DFT-PBEsol gives InAl4N2P3 (R3m) (+3% biaxial strain in the (10-10) plane, other dimensions held) (remark: without LO-TO splitting) a highest optical phonon frequency at Γ of 651 cm⁻¹. PET-OMat-S (machine-learned potential) predicts that Cs₂TiF₄Cl₂ (#12) (pressurized to 3 GPa) (remark: without LO-TO splitting) has a highest optical phonon frequency at Γ of 569 cm⁻¹. DFT-PBEsol gives NaIrTe₂ (#194) (+1.5% (0001) biaxial strain, out-of-plane dimension fixed) (remark: without LO-TO splitting) a highest optical phonon frequency at Γ of 177 cm⁻¹. DFT-PBEsol gives Sr₂Au (#58) ((010)-plane biaxial strain: +1.2%) (remark: without LO-TO splitting) a highest optical phonon frequency at Γ of 131 cm⁻¹. rev-vdW-DF2 gives 4H-tin disulfide (pressurized to 4 GPa) (remark: without LO-TO splitting) a highest optical phonon frequency at Γ of 356 cm⁻¹. Experimentally, SnS2 (P-3m1) at ambient pressure has a highest zone-centre phonon of 339 cm⁻¹ (single crystal, room-temperature far-infrared reflectivity). MACE-MPA-0 (machine-learned potential) predicts that K₂AcScSe₄ (#10) (remark: without LO-TO splitting) has a highest optical phonon frequency at Γ of 207 cm⁻¹. DFT-PBEsol predicts that W2SiC (Imm2) (remark: without LO-TO splitting) has a highest optical phonon frequency at Γ of 520 cm⁻¹. DFT-r2SCAN predicts that Cd₄S₃Se (#115) (remark: without LO-TO splitting) has a highest optical phonon frequency at Γ of 285 cm⁻¹. PET-MAD-S 1.6 (machine-learned potential) gives half-Heusler HfPtGe (remark: without LO-TO splitting) a highest optical phonon frequency at Γ of 190 cm⁻¹. DFT-HSE06 gives NaVI₃ (#194) (remark: not the ground state; without LO-TO splitting) a highest optical phonon frequency at Γ of 234 cm⁻¹. MACE-MPA-0 (machine-learned potential) gives HfTiNbIn (#99) (remark: without LO-TO splitting) a highest optical phonon frequency at Γ of 209 cm⁻¹. DFT-r2SCAN predicts that K₂HgSnSe₄ (#121) (pressurized to 1 GPa) (remark: without LO-TO splitting) has a highest optical phonon frequency at Γ of 241 cm⁻¹. BLYP gives B2 NiMn (Pm-3m) (+4.5% uniaxial strain along [001], other dimensions held) (remark: without LO-TO splitting) a highest optical phonon frequency at Γ of 194 cm⁻¹. SevenNet-l3i5 (machine-learned potential) predicts that AuCuAl2Se4 (I-4) (remark: without LO-TO splitting) has a highest optical phonon frequency at Γ of 330 cm⁻¹. PET-MAD-S 1.6 (machine-learned potential) gives RbBr₂ (#12) (remark: without LO-TO splitting) a highest optical phonon frequency at Γ of 233 cm⁻¹. DFT-r2SCAN predicts that Cu₇Si (#225) (+0.5% uniaxial deformation along [110]) (remark: without LO-TO splitting) has a highest optical phonon frequency at Γ of 286 cm⁻¹. PET-OMat-S (machine-learned potential) predicts that Ca₂CuO₃ (dicalcium cuprate) (#71) (-1% uniaxial deformation along [100]) (remark: without LO-TO splitting) has a highest optical phonon frequency at Γ of 625 cm⁻¹. Experiment gives unstrained Ca2CuO3 (Immm) a highest zone-centre phonon of 670 cm⁻¹ (powder, FTIR transmission). MACE-MPA-0 (machine-learned potential) predicts that Al₂STe₂ (#109) (remark: without LO-TO splitting) has a highest optical phonon frequency at Γ of 433 cm⁻¹. MACE-MPA-0 (machine-learned potential) gives magnesiocoulsonite (MgV₂O₄) ((001)-plane biaxial strain: +3%) (remark: not the ground state; without LO-TO splitting) a highest optical phonon frequency at Γ of 556 cm⁻¹. DFT-HSE06 predicts that Si2S3O (C2) (+2% biaxial strain in the (010) plane) (remark: without LO-TO splitting) has a highest optical phonon frequency at Γ of 965 cm⁻¹. DFT-r2SCAN gives CaAlGaPo₄ (#23) (remark: without LO-TO splitting) a highest optical phonon frequency at Γ of 289 cm⁻¹. PET-MAD-S 1.6 (machine-learned potential) gives CsRbCa2Bi2 (P4mm) (remark: without LO-TO splitting) a highest optical phonon frequency at Γ of 183 cm⁻¹. DFT-PBEsol predicts that SrHg (Pm-3m) (remark: without LO-TO splitting) has a highest optical phonon frequency at Γ of 91 cm⁻¹. rVV10 gives MoOBr₂I₂ (#12) (+1.5% (001) biaxial strain, out-of-plane dimension fixed) (remark: without LO-TO splitting) a highest optical phonon frequency at Γ of 404 cm⁻¹.